Computed values

BaAu2O4 (barium gold oxide) (space group I41/a) was studied in r²SCAN, where its formation enthalpy equals -1.22 eV atom⁻¹.
Experiment gives YGa (Cmcm) a formation enthalpy of -140 kJ/mol (powder, high-temperature direct synthesis calorimetry). the Y-Ga compound YGa (space group Cmcm) was studied in r²SCAN, where its formation enthalpy equals -0.77 eV atom⁻¹.
Al2O12Sn4 (space group P-1) was studied in r²SCAN+rVV10, where its formation enthalpy equals -1.90 eV atom⁻¹.
La3GdO (space group Pm-3m) was studied in r²SCAN, where its formation enthalpy equals -1.23 eV atom⁻¹.
Sc5Bi4Se (scandium bismuth selenide) (space group I4/mmm) was studied in r²SCAN+rVV10, where its formation enthalpy equals -1.02 eV atom⁻¹.
the La-In compound La5In2 (space group Ibam) was studied in r²SCAN+rVV10, where its formation enthalpy equals -0.40 eV atom⁻¹.
O6PrSbSr2 (space group P21/c) was studied in HSE, where its formation enthalpy equals -2.63 eV atom⁻¹.
AsCdSb (space group R3m) was studied in rev-vdW-DF2, where its formation enthalpy equals 0.10 eV atom⁻¹.